Calculated properties

Formula; Space group; System; Theory; Remark; Result; measured
trigonal calcium manganese phosphide CaMn2P2; No. 164; +1.5% uniaxial strain along [0001]; HSE; doubtful; min. optical phonon freq. at Γ (imag. as negative) 123.3 cm⁻¹; -
cubic perovskite strontium metasilicate; -; -; DD-r2SCANH; -; computed smallest direct gap 7.072 eV; -
rhombohedral Cd7Se5Te2; No. 166; -; PET-MAD-S 1.6 (machine-learned potential); without LO-TO splitting; maximum zone-center phonon frequency (no LO-TO splitting) 160 cm⁻¹; -
Sc3In3Ga2N8; P2/m; +1.2% biaxial strain in the (010) plane; r²SCAN; -; "min. optical phonon freq. at Γ (imag. as negative) -50.21 cm⁻¹; one-third of the trace of the high-frequency dielectric tensor 8.604; directionally averaged long-wavelength refractive index 2.933"; -
4H-zinc sulfide; No. 186; -; r2SCAN+D3(BJ); without LO-TO splitting; maximum zone-center phonon frequency (no LO-TO splitting) 347 cm⁻¹; ZnS (F-43m): highest zone-centre phonon 277.5 cm⁻¹ (16 K, Raman scattering)
rhombohedral WAg5 intermetallic; No. 155; -; PBEsol+SOC; -; DOS within ~0.2 eV of EF 0.932 states/eV per atom; -
tetragonal cesium lithium selenide CsLiSe; No. 131; -; r²SCAN; -; effective mass of electrons 0.35 m0; -
tetragonal strontium lithium nitride SrLiN; No. 107; -; SCAN; -; ΔEf -0.13 eV atom⁻¹; -